First-principles data

Calculations on ErAgOS (I-4m2) with HSE06 yield a largest single-site spin moment (m_max) of 2.965 μ_B.
With r²SCAN, we obtain for ZnMg2O3 (P-6m2) (+0.5% biaxial strain in the (0001) plane) a mean atomic volume of 11 A^3/atom.
Calculations on WTaSe4 (P-6m2) with rev-vdW-DF2 yield a mean atomic volume of 22 A^3/atom.
Calculations on Ni3Pt (Pm-3m) (on the lattice of MnNi3) with PBEsol (remark: doubtful) yield an avg. Fermi velocity vF of 2.294 10⁵ m/s.
With HSEsol, we obtain for Ca3Zn6As3BiP2 (P31m) (-0.8% uniaxial strain along [11-20]) a theoretical Eg^dir of 1.073 eV.
With WC, we obtain for NiAs-type MoN (P63/mmc) (+1.5% biaxial strain in the (11-20) plane) a N(E) within ~0.2 eV of EF of 0.502 states/eV per atom, an avg. Fermi velocity vF of 6.623 10⁵ m/s, an elastic strain energy of 11.14 meV atom⁻¹ and an average of the two in-plane principal stresses (tension taken as positive) of 11.29 GPa.
With LDA, we obtain for manganese disulphide (MnS2) (Pnnm) (remark: not the ground state) a largest single-site spin moment (m_max) of 0.897 μ_B. Measurements on MnS2 (pyrite, Pa-3) find an ordered moment of 5 μB (for Mn).
Calculations on Hf2CaBaO6 (I-42m) with MACE-MPA-0 (machine-learned potential) yield a mean atomic volume of 14 A^3/atom.
Calculations on zinc-blende InP (F-43m) with PET-OMAD-S (machine-learned potential) yield a G_VRH of 31.61 GPa, a Young's modulus E in the Hill approximation of 81.32 GPa, a c11 of 90.39 GPa, a c12 of 49.94 GPa, a c44 of 42.64 GPa and a Poisson's ratio (Hill) of 0.286. In experiments on it, the shear modulus is 33 GPa, the Young's modulus is 95 GPa (polycrystal), the C11 is 102.2 GPa (zinc blende, 300 K), the C12 is 58 GPa (cubic, single crystal, 298 K), the C44 is 45.6 GPa (298 K) and the Poisson's ratio is 0.36.
With PBEsol, we obtain for NiMgKO6I (P312) (+3.6% biaxial strain in the (0001) plane, other dimensions held) (remark: doubtful) a hole effective mass mh* harmonically averaged over directions of 8.160 m₀.
Calculations on Sn3ZrO8 (P3m1) with HSE06@PBE yield a theoretical Eg^dir of 3.942 eV.
With RPBE, we obtain for gallium(III) antimonide (GaSb) (I-4m2) (-2.25% uniaxial strain along [110], other dimensions held) (remark: without LO-TO splitting) a top zone-centre optical mode of 133 1/cm. In experiments on unstrained GaSb (zinc blende, F-43m), the highest zone-centre phonon is 225.6 cm⁻¹ (Raman scattering).
Calculations on InScYN3 (I4mm) with MACE-MPA-0 (machine-learned potential) (remark: without LO-TO splitting) yield a top zone-centre optical mode of 563 1/cm.
Calculations on InHF2 (P4/mmm) with PBEsol yield a hole effective mass mh* harmonically averaged over directions of 0.586 m₀.
Calculations on rock-salt TiN (Fm-3m) (+3.6% biaxial strain in the (001) plane) with SCAN yield a lowest Γ-point phonon frequency excluding acoustic modes (imaginary reported as negative) of 431.8 1/cm.
With SevenNet-l3i5 (machine-learned potential), we obtain for SnHfGe2O8 (Cmm2) (+1.2% biaxial strain in the (010) plane) a mean atomic volume of 11 A^3/atom.
Calculations on MgPd2Li (Fm-3m) with PBE yield a c44 of 49.62 GPa, a Poisson's ratio (Hill) of 0.320, a longitudinal wave velocity of the polycrystalline aggregate of 4.383 km/s, a transverse elastic wave velocity in the polycrystal of 2.254 km/s and an elastic-constant Debye temperature TD of 305.8 K.
With PBEsol, we obtain for Ga4InN5 (R-3m) (-1% biaxial strain in the (0001) plane) a theoretical Eg^dir of 0.980 eV. As measured, Ga4InN5 (alloy, P63mc) has a band gap of 2.66 eV (film, 45 nm, band-edge photoluminescence peak).
With PBEsol, we obtain for orthorhombic Al6Mn a mean atomic volume of 15 A^3/atom.
Calculations on Ga3InSe3S (P3m1) with r2SCAN+rVV10 yield a theoretical Eg of 1.3 eV.
Calculations on hafnium zirconate (HfZrO4) (P-4m2) with HSE06@PBE yield a theoretical Eg of 6.3 eV.
Calculations on VWNbO6 (Cm) with PBE yield a mean W-site bond distance (CN = 6) of 2.025 Å.
With Stillinger-Weber (force field), we obtain for Cd4SSeTe2 (Pm) (at 2 GPa) a lowest Γ-point phonon frequency excluding acoustic modes (imaginary reported as negative) of 55.36 1/cm.
Calculations on Li4SnSiP4 (Amm2) with MACE-MPA-0 (machine-learned potential) (remark: doubtful: it relaxed to a cell whose proportions differ from the given one's by over 8%) yield a formation energy of -0.2 eV/atom.
With PET-MAD-S 1.6 (machine-learned potential), we obtain for GaAuSSe (R3m) (remark: doubtful: it includes the strain energy of another functional's geometry) a formation energy of -0.4 eV/atom.
With PBEsol, we obtain for MoZrN2 (P-3m1) (+2% uniaxial strain along [0001]) a lattice parameter a of 2.922 Å, a c lattice constant of 5.927 Å, a crystal density of 8.152 g cm⁻³, a mean NN distance of 2.216 Å, a smallest first-neighbour distance of zirconium of 2.308 Å and a longest Zr bond length in the first coordination shell of 2.308 Å.
Calculations on TaTiCN (R3m) with PBEsol yield a crystal density of 10.37 g cm⁻³, a mean NN distance of 2.149 Å, a lattice parameter a of 3.065 Å, a c lattice constant of 15.05 Å and a mean Ta-site bond distance (CN = 6) of 2.184 Å.
With PBEsol, we obtain for YGaIn4N6 (Cm) a theoretical Eg^dir of 0.681 eV.
With SCAN, we obtain for GaSc3Y2N6 (Cm) (on the lattice of Y2Sc3InN6) a theoretical Eg of 0.9 eV.
Calculations on Bi2VScO6 (C2/c) with r²SCAN yield a net magnetization of 0.2 μB/atom.
With r²SCAN, we obtain for 3C-carborundum (+1.2% uniaxial strain along [110]) a crystal density of 3.197 g cm⁻³, a mean NN distance of 1.887 Å, a smallest first-neighbour distance of silicon of 1.887 Å, a longest Si bond length in the first coordination shell of 1.896 Å and an average Poisson strain of -0.169 %. In the lab, unstrained SiC (cubic, F-43m) shows a density of 3.2 g/cm³ (298 K).
Calculations on SnZnS2 (Pm) (-1.5% biaxial strain in the (010) plane) with rev-vdW-DF2 yield a longest S bond length in the first coordination shell of 2.298 Å and a relative change in the (010) interplanar spacing of 0.712 %.